Q: What does optB88-vdW give for B2 IrAl (at 4 GPa)?
A: The volume per atom is 14 Å^3/atom.

Task: estimate the optB88-vdW result for ordered W0.5Mo0.5STe in P3m1.
Answer: volume per atom 22 Å^3/atom

Task: estimate the PET-OMAD-S (machine-learned potential) result for BaCu2As2 in I4/mmm.
Answer: volume per atom 20 Å^3/atom

Task: estimate the PET-MAD-S 1.6 (machine-learned potential) result for ordered Ga0.5Al0.5Sb in P3m1.
Answer: volume per atom 29 Å^3/atom

Task: estimate the PET-MAD-S 1.6 (machine-learned potential) result for HfSi2O6 in C2.
Answer: volume per atom 15 Å^3/atom

Task: estimate the PET-OMAD-S (machine-learned potential) result for rhombohedral Sb in R-3m.
Answer: volume per atom 30 Å^3/atom
Measurements on it find a volume of 29.99 Å³/atom (78 K, diffraction).

Task: estimate the PET-OMat-S (machine-learned potential) result for VAuZn2 in P4/mmm.
Answer: volume per atom 15 Å^3/atom

Task: estimate the PBE+D3(BJ) result for β-GaS in P63/mmc (-1.5% biaxial strain in the (0001) plane).
Answer: volume per atom 21 Å^3/atom
When unstrained GaS (P63/mmc) is measured, the volume is 21.57 Å³/atom (diffraction).

Q: What does GFN1-xTB (tight binding) give for epsilon-Ti2N in P42/mnm (-0.8% biaxial strain in the (001) plane)?
A: The volume per atom is 12 Å^3/atom.
In experiments on unstrained Ti2N (P42/mnm), the volume is 12.37 Å³/atom (diffraction).

Task: estimate the PET-OMat-S (machine-learned potential) result for Ga3AlAs4 in P-4m2.
Answer: volume per atom 24 Å^3/atom

Q: What does PET-MAD-S 1.6 (machine-learned potential) give for ordered LiTa0.5Nb0.5S3 in R3 (-1% biaxial strain in the (0001) plane)?
A: The volume per atom is 19 Å^3/atom.

Task: estimate the AM05 result for alpha-Ti in P63/mmc.
Answer: volume per atom 17 Å^3/atom
When it is measured, the volume is 17.66 Å³/atom (diffraction).